First-principles data

At the hybrid DFT (HSE06) level, La<sub>2</sub>Pd<sub>6</sub>P in R-3m, #166 shows a calculated electronic band gap of 0.00 eV.
At the hybrid DFT (HSE06) level, a (100) slab of BaCaZn in I4mm, #107 (13.5 Å film) shows a calculated electronic band gap of 0.00 eV.
According to HISS, a (110) slab of Sr<sub>3</sub>BeN<sub>2</sub>O in P4/mmm, #123 (10.6 Å film) has a calculated electronic band gap of 2.15 eV.
At the HSE12 level, a (110) slab of Cd<sub>2</sub>ZnSe<sub>3</sub> in Cmc2<sub>1</sub>, #36 (4.1 Å film) shows a calculated electronic band gap of 3.52 eV. As measured, bulk Cd2ZnSe3 (alloy, P63mc) has a band gap of 1.99 eV (295 K, photoluminescence).
At the hybrid DFT (HSE06) level, a (100) slab of InGaNSb in Pmn2<sub>1</sub>, #31 (5.7 Å film) shows a calculated electronic band gap of 1.25 eV.
According to HSE06+D3(BJ), Ta<sub>2</sub>W<sub>3</sub>S<sub>10</sub> in Cm, #8 has a calculated electronic band gap of 0.00 eV.
According to PBEsol+D3(BJ), a 2D sheet of Ga<sub>2</sub>SeS in Cm, #8 (2 layers) has a calculated electronic band gap of 1.76 eV.
At the DFT-LDA level, a 2D sheet of GaSF in R3m, #160 (3 layers) shows a calculated electronic band gap of 0.00 eV.
At the HSEsol level, a thin film exposing the (101) face of CrAl<sub>4</sub> (about 12 Å thick ({215} on the underlying tetragonal axes)) shows a calculated electronic band gap of 0.00 eV.
According to DFT (PBEsol), a (110) slab of VCrMnSi in F-43m, #216 (4.0 Å film) (remark: doubtful) has a calculated electronic band gap of 0.00 eV.
At the DFT (r2SCAN) level, In2AgAuAs4 in P-1 shows a calculated electronic band gap of 0.00 eV.
At the MGGAC level, CaRu<sub>2</sub>As<sub>2</sub> in I4/mmm, #139 shows a calculated electronic band gap of 0.00 eV.
At the hybrid DFT (HSE06) level, Mg<sub>7</sub>In<sub>2</sub> in P-31m, #162 shows a calculated electronic band gap of 0.00 eV.
At the DFT (r2SCAN) level, a (110) slab of cerium disilicide in I4<sub>1</sub>/amd, #141 (10.0 Å film) shows a calculated electronic band gap of 0.00 eV. As measured, bulk CeSi2 (ThSi2 type, I41/amd) has a band gap of 0 eV (a metal, no gap).
According to DFT (PBEsol), SnPb<sub>5</sub>SeTe<sub>2</sub>S<sub>3</sub> in Pm, #6 has a calculated electronic band gap of 0.33 eV.
At the hybrid DFT (HSE06) level, Pd7Cu4Ga in P-3m1 shows a calculated electronic band gap of 0.00 eV.
According to DFT (r2SCAN), a (110) slab of Hf<sub>4</sub>VN<sub>4</sub> in I4/m, #87 (19.5 Å film) has a calculated electronic band gap of 0.00 eV.
According to AM05, a (110) slab of MnPd<sub>2</sub>In in Fm-3m, #225 (4.5 Å film) has a calculated electronic band gap of 0.00 eV.
According to DFT-LDA, RhPdZnGa in P4mm, #99 has a calculated electronic band gap of 0.00 eV.
According to HSE03, a (100) slab of LaHfNbN<sub>3</sub> in P2<sub>1</sub>/m, #11 (11.1 Å film) has a calculated electronic band gap of 0.00 eV.
According to hybrid DFT (HSE06), the (010) surface of Mg2HfO4 in C2/m (8.2 Å film) has a calculated electronic band gap of 3.19 eV.
According to hybrid DFT (HSE06), a (11-20) slab of barium hexafluorotitanate in R-3m, #166 (11.1 Å film) has a calculated electronic band gap of 6.62 eV.
At the DFT (PBEsol) level, the (101) surface of InGaTe2 in I4/mcm (7.8 Å film) shows a calculated electronic band gap of 0.28 eV.
According to HISS, a (110) slab of TiNb<sub>2</sub>Mo in Fm-3m, #225 (6.8 Å film) has a calculated electronic band gap of 0.00 eV.
According to DFT (PBEsol), a TmFe2Si2(100) slab in I4/mmm (3.9 Å thick layer) has a calculated electronic band gap of 0.00 eV.
At the rev-vdW-DF2 level, a (001) slab of KLiCu<sub>2</sub>Cl<sub>4</sub> in I222, #23 (8.0 Å film) (remark: doubtful: the result may owe much to the strain of another method's geometry) shows a calculated electronic band gap of 2.36 eV.
According to DFT (r2SCAN), a thin film exposing the (100) face of HfPd<sub>2</sub>Cu (about 8 Å thick ({110} on the underlying tetragonal axes)) has a calculated electronic band gap of 0.00 eV.
At the hybrid DFT (HSE06) level, a (100) film of Nb2Au (about 8 Å thick, with Ta for the outermost Nb) shows a calculated electronic band gap of 0.00 eV.
At the hybrid DFT (HSE06) level, a (110) slab of Fr<sub>2</sub>Se<sub>3</sub> in Cmc2<sub>1</sub>, #36 (19.5 Å film) shows a calculated electronic band gap of 1.91 eV.
According to hybrid DFT (HSE06), a thin film exposing the (001) face of Au<sub>2</sub>Cu<sub>3</sub>Al<sub>2</sub> (about 13 Å thick (on the ordered crystal's own axes), with In for the outermost Al) has a calculated electronic band gap of 0.00 eV.
At the HISS+SOC level, the (11-20) surface of YHfP2 in R-3m (3.8 Å film) shows a calculated electronic band gap of 0.00 eV.
According to DFT (PBEsol), the (100) surface of SrRuPF in P4/nmm (10.0 Å film) has a calculated electronic band gap of 0.00 eV.